Simulation summary

| Formula | Space group | Case | Functional | Remark | Result | experiment |
|---|---|---|---|---|---|---|
| MgRuCuZn | Pmmm | +3.6% isotropic strain within the (001) plane | PET-MAD-S 1.6 (machine-learned potential) | - | energy relative to the unstrained cell 22.00 meV/atom; mean in-plane stress, positive in tension 6.494 GPa | - |
| Al5InSb2As4 | P3m1 | - | PET-OMat-S+D3(BJ) (machine-learned potential) | - | shear modulus (Hill average) 30.91 GPa; Young's modulus (Hill average) 79.38 GPa; elastic constant C11 107.1 GPa; elastic constant C12 39.03 GPa; elastic constant C13 34.70 GPa; elastic constant C33 120.3 GPa | - |
| MgFe2TaO6 | R3 | - | CHGNet 0.3.0 (machine-learned potential) | not the ground state | shear modulus (Hill average) 42.52 GPa; Young's modulus (Hill average) 114.4 GPa; elastic constant C11 203.4 GPa; elastic constant C12 116.3 GPa; elastic constant C13 80.63 GPa; elastic constant C33 162.8 GPa | - |
| In4BP3As2 | Imm2 | - | r2SCAN | - | hole mass (harmonic mean over directions) 0.372 m_e; median energy of the optical transitions 3.993 eV | - |
| Zr2WC2 | P4/mbm | - | vdW-DF3-opt1 | - | density of states within about 0.2 eV of the Fermi level 0.245 states/eV per atom | - |
| CH3Cl3Sn | Pnma | at 2 GPa | DSH | - | computed band gap 6.6 eV | - |
| MnRhCoGe | F-43m | - | MACE-MPA-0 (machine-learned potential) | - | formation energy -0.3 eV per atom | - |
| SrBaHfVO6 | F-43m | spins alternating (111) planes | PBEsol | - | density of states within about 0.4 eV of the Fermi level 0.305 states/eV per atom; largest spin moment on one atom 0.724 μB; energy relative to the ferromagnetic start 14.44 meV per V atom | - |
| ordered In0.875Ga0.125P0.25As0.75 | Pmm2 | -1% isotropic strain within the (001) plane | r2SCAN | - | lattice constant a 4.202 Å; lattice constant b 8.407 Å; lattice constant c 12.13 Å; density 5.367 g/cm³; mean distance to the nearest neighbour 2.550 Å; shortest distance from As to its first shell of neighbours 2.469 Å | - |
| wurtzite mercury selenide | P63mc | - | AM05 | - | elastic constant C44 9.70 GPa; Poisson's ratio (Hill average) 0.397; longitudinal speed of sound in a polycrystal 2.927 km/s; transverse speed of sound in a polycrystal 1.212 km/s; elastic Debye temperature 131.8 K | HgSe (F-43m): Poisson's ratio 0.361 (isotropic average of measured elastic constants), Debye temperature 151 K (from elastic constants, 10 MHz pulse-echo elastic constants) |
| KLi2Pb2Cl8 | P-1 | - | PBEsol | - | formation energy -1.4 eV per atom | - |
| Sc4RhAu2Ga | R-3m | - | PBEsol+DMFT | - | largest lasting moment of a d shell in the paramagnet 0.030 μB; largest instantaneous moment of a d shell 1.177 μB; mass enhancement of the quasiparticles 1.009 | - |